First-principles data

GGA-PBE predicts that AgNi [#166] (uniaxial strain ε = +1% along [0001]) has a mean Fermi speed of 3.131 10⁵ m/s.

GGA-PBEsol predicts that alpha-Mg₂SiO₄ (at 3 GPa) (remark: without LO-TO splitting) has a maximum zone-center phonon frequency (no LO-TO splitting) of 981 cm⁻¹. In experiments on Mg2SiO4 (Pnma) at ambient pressure, the highest zone-centre phonon is 987 cm⁻¹ (single crystal, infrared reflectivity).

PET-OMat-S+D3(BJ) (machine-learned potential) predicts that Zr₂Y₂O₇ pyrochlore (-1.6% equibiaxial strain in (001)) has a volume of 12.8 A^3/atom.

GGA-PBE gives HfCoSi4 [Amm2] (remark: doubtful: it includes the strain energy of another functional's geometry) an E_form of -0.23 eV/atom.

r²SCAN gives a sheet of Pb3BiSb5Te12 an electron affinity of 4.26 eV.

GGA-PBEsol gives SnAlZn₃Pt₃ [#38] (at 12 GPa) a density of states N(E) averaged over approximately EF ± 0.2 eV of 0.282 states/eV per atom.

WC predicts that TiCuO₂ [#166] has an E_form of -2.08 eV/atom.

MACE-MPA-0 (machine-learned potential) predicts that ScLaSi₂O₇ [#5] (remark: without LO-TO splitting) has a maximum zone-center phonon frequency (no LO-TO splitting) of 940 cm⁻¹.

GGA-PBEsol gives VLi₂Se₂ [#115] (+6.75% shear deformation between [001] and [100]) a nearest-neighbor distance averaged over all atoms of 2.521 angstrom, a min. Se–1NN distance of 2.499 angstrom and a longest Se–neighbour distance in the first coordination sphere of 2.623 angstrom.

MACE-MPA-0 (machine-learned potential) predicts that cubic perovskite NdCoO3 [Pm-3m] (remark: not the ground state) has a volume of 11.3 A^3/atom. Experiment gives NdCoO3 (Pm-3m) a volume of 10.72 Å³/atom (diffraction).

GGA-PBEsol predicts that perovskite TiEuO₃ [#221] (at 6 GPa) (remark: doubtful) has a density of states N(E) averaged over approximately EF ± 0.2 eV of 0.717 states/eV per atom and a spin polarisation in the vicinity of the Fermi level of 74.01 %.

r²SCAN gives Ti₃SrBa₂O₉ [#6] an E_form of -3.47 eV/atom.

SevenNet-l3i5 (machine-learned potential) predicts that SnHf₃O₈ [#121] has a volume of 11.5 A^3/atom.

r²SCAN+D3(BJ) gives W₄SeTe₇ [#6] (+3% equibiaxial strain in (001)) an a-axis lattice constant of 6.392 angstrom, a b-axis length of 3.577 angstrom, a lattice parameter c of 13.67 angstrom, a crystal density of 9.077 g/cm3, a nearest-neighbor distance averaged over all atoms of 2.729 angstrom and a min. W–1NN distance of 2.655 angstrom.

MACE-MPA-0 (machine-learned potential) predicts that Zr₃Pb₂BaO₉ [#38] has an E_form of -2.85 eV/atom.

PET-MAD-S 1.6 (machine-learned potential) predicts that Ni₂GeSi [#26] (+4.5% shear deformation between [010] and [001]) has a strain energy of 10.06 meV per atom and a shear stress component of 5.638 GPa.